r2SCAN gives Ti<sub>2</sub>AlC MAX phase in P6<sub>3</sub>/mmc, #194 ((10-10) biaxial strain, ε = +1.5%) a lattice constant c of 13.92 Å, a mass per unit volume of 3.939 g/cc, a mean nearest-neighbour distance of 2.306 Å, a shortest C–neighbor distance in the first coordination shell of 2.099 Å, a largest C–ligand distance in the first coordination shell of 2.119 Å and a perpendicular strain ε<sub>⊥</sub> along the (10-10) normal of -0.541 %. Experimentally, unstrained Ti2AlC (211 MAX phase, P63/mmc) has a density of 4.1 g/cm³. Experimentally, unstrained Ti2AlC (P63/mmc) has a = 3.06, c = 13.647 Å (powder XRD).